Computed values

When unstrained CuAlS2 (I-42d) is measured, the volume is 18.38 Å³/atom (diffraction). When chalcopyrite CuAlS2 (space group I-42d) (+3% uniaxial strain along [001]) is calculated with PET-MAD-S 1.6 (machine-learned potential), the volume is 18.5 Å³ per atom.